| formula | symmetry | case | theory | remark | highest optical phonon frequency at Γ [cm⁻¹] | experiment |
|---|---|---|---|---|---|---|
| Ta2ReRu | Fm-3m | - | PBE | without LO-TO splitting | 185 | - |
| Ba2ZrTiO6 | Fm-3m | -1% biaxial strain in the (001) plane | rigid-ion Morse (force field) | without LO-TO splitting | 875 | - |
| zincblende ZnS | - | - | r2SCAN+D3(BJ) | without LO-TO splitting | 284 | highest zone-centre phonon 278 cm⁻¹ (at 16 K, by Raman scattering) |
| HfTaO4 | I41/a | - | MACE-MPA-0 (machine-learned potential) | without LO-TO splitting | 662 | - |
| Hf4WN5 | I4/mmm | - | PET-MAD-S 1.6 (machine-learned potential) | without LO-TO splitting | 575 | - |
| Ir2TlSn2 | P-3m1 | - | PBEsol | without LO-TO splitting | 184 | - |
| PtCu6 | R-3m | - | GFN1-xTB (tight binding) | without LO-TO splitting | 158 | - |
| ScZnInO4 | R3m | uniaxial ε_[11-20] = -2.4%, ε_⊥ = 0 | PBEsol | without LO-TO splitting | 667 | - |
| B32 LiAl | - | biaxially strained by +1% in the (111) plane | PBE | without LO-TO splitting | 382 | - |
| CdHgS2 | P3m1 | biaxially strained by -3.6% in the (10-10) plane | PBE | without LO-TO splitting | 302 | - |
| ZrS2 | - | freestanding sheet, strained -1% along both in-plane axes | MACE-MPA-0 (machine-learned potential) | without LO-TO splitting | 319 | - |
| NiAl2 | Fm-3m | lattice fixed to that of RhAl2 | LDA | without LO-TO splitting | 266 | - |
| Sn2Si2CGe3 | R3m | - | GFN1-xTB (tight binding) | without LO-TO splitting | 500 | - |
| Ga5Al3P4As4 | R3m | - | MACE-MPA-0 (machine-learned potential) | without LO-TO splitting | 427 | - |
| In3GaSe3S | P3m1 | biaxially strained by +3% in the (0001) plane | PBE+D3(BJ) | without LO-TO splitting | 256 | - |
| B2 RuAl | - | at p = 4 GPa | SCAN | without LO-TO splitting | 348 | - |
| SnHfSi2O8 | Cmmm | - | MACE-MPA-0 (machine-learned potential) | without LO-TO splitting | 842 | - |
| AlN | - | sheet, -1.6% biaxial strain in its plane | rev-vdW-DF2 | without LO-TO splitting | 928 | - |
| NbSi7C8 | Cm | - | SevenNet-0 (machine-learned potential) | without LO-TO splitting | 833 | - |
| InBN2 | P3m1 | - | SevenNet-0 (machine-learned potential) | without LO-TO splitting | 1066 | - |
| Ta2TiNbV2C4 | Pm | - | MACE-MPA-0 (machine-learned potential) | without LO-TO splitting | 673 | - |
| GeSi5C6 | P31m | - | PET-OMat-S (machine-learned potential) | without LO-TO splitting | 825 | - |
| Cs4HfSnCl12 | R-3m | - | PET-OMat-S (machine-learned potential) | without LO-TO splitting | 314 | - |
| BiSBr | - | sheet | PBE | without LO-TO splitting | 237 | - |